Na3Li2NiO4 (space group Pmn21, #31)
functional: r²SCAN
largest atomic spin magnetic moment: 1.870 Bohr magnetons

nickel(II) hexafluoroantimonate (space group P-1, #2)
functional: r2SCAN+rVV10
largest atomic spin magnetic moment: 1.782 Bohr magnetons

cubic rubidium hexafluoromanganate(IV)
functional: r²SCAN
largest atomic spin magnetic moment: 2.787 Bohr magnetons

NiPO3 (space group C2/m, #12)
functional: PBE
largest atomic spin magnetic moment: 1.668 Bohr magnetons

EuZn2Sb2 (space group P-3m1, #164), pressure: 6 GPa
functional: RPBE
largest atomic spin magnetic moment: 7.007 Bohr magnetons

V4Pb4O13 (space group P1, #1)
functional: PBE+U
largest atomic spin magnetic moment: 1.000 Bohr magnetons

Li5Zr2Co3O10 (space group P1, #1)
functional: PBE+U
largest atomic spin magnetic moment: 3.070 Bohr magnetons

FeO (space group I-4m2)
functional: HSE06
largest atomic spin magnetic moment: 3.044 Bohr magnetons
measured: FeO (Fm-3m): ordered moment = 4.03 μB (for Fe, for the composition Fe₀.₉₉O, at 8 K, by neutron diffraction, on a powder)

ordered MnSe0.25Te0.75 (space group P4mm, #99), (001) plane strained biaxially by +0.5%
functional: rev-vdW-DF2
largest atomic spin magnetic moment: 3.588 Bohr magnetons
E_strain: 0.137 meV per atom
average in-plane stress (σxx + σyy)/2 (tensile > 0): 0.251 GPa

Ni2Te3O8 (space group C2/c, #15)
functional: PBE+U
largest atomic spin magnetic moment: 1.790 Bohr magnetons

CrSnTe3 (space group R-3, #148)
functional: TASK
largest atomic spin magnetic moment: 3.315 Bohr magnetons

Na2Cr3BiO8 (space group R-3m, #166)
functional: PBE+U
largest atomic spin magnetic moment: 2.940 Bohr magnetons

ScBiMn2O6 (space group R3)
functional: RPBE
largest atomic spin magnetic moment: 3.895 Bohr magnetons

manganese phosphorus triselenide (space group R-3, #148)
functional: LDA
remark: not the ground state
largest atomic spin magnetic moment: 4.306 Bohr magnetons
measured: ordered moment = 3.6 μB (for Mn, 1.5 K, neutron powder diffraction)

vanadium dioxide (space group Fm-3m, #225)
functional: r²SCAN
largest atomic spin magnetic moment: 1.143 Bohr magnetons

BeVCrO4 (space group P21/c, #14)
functional: PBE+U
largest atomic spin magnetic moment: 2.940 Bohr magnetons

NaCoTi2O6 (space group P4mm, #99)
functional: r²SCAN
largest atomic spin magnetic moment: 1.770 Bohr magnetons

MnBiSbTe4, 2D form, strained +3.6% along both in-plane axes
functional: PBE+U
largest atomic spin magnetic moment: 4.610 Bohr magnetons

cerium hexaboride (space group Pm-3m, #221), +1% [111] uniaxial strain
functional: PBE
largest atomic spin magnetic moment: 0.693 Bohr magnetons
E_strain: 0.542 meV per atom
σ (uniaxial, tension positive): 1.814 GPa
measured: unstrained CeB6 (CaB6 type, Pm-3m): ordered moment = 0.7 μB (for Ce, 1.3 K)

Na2CuF4 (space group P21/c), +1.5% biaxial strain in the (100) plane
functional: PBE+D3
largest atomic spin magnetic moment: 0.760 Bohr magnetons

RbGd2Ag3Te5 (space group Cmcm, #63)
functional: PBE+U
largest atomic spin magnetic moment: 6.890 Bohr magnetons

Y3NiAlS7 (space group P63, #173), (0001) plane strained biaxially by -2%
functional: PBE
remark: not the ground state; doubtful
largest atomic spin magnetic moment: 0.036 Bohr magnetons

BaMnSb2 (space group I4/mmm, #139)
functional: PBE
largest atomic spin magnetic moment: 3.783 Bohr magnetons
measured: ordered moment = 3.95 μB (for Mn, at 4 K, by neutron diffraction, on a single crystal)

Cr2O3 (space group R-3c), +0.5% biaxial strain in the (0001) plane
functional: LAK
largest atomic spin magnetic moment: 2.775 Bohr magnetons
measured: unstrained Cr2O3 (corundum, R-3c): ordered moment = 2.76 μB (for Cr)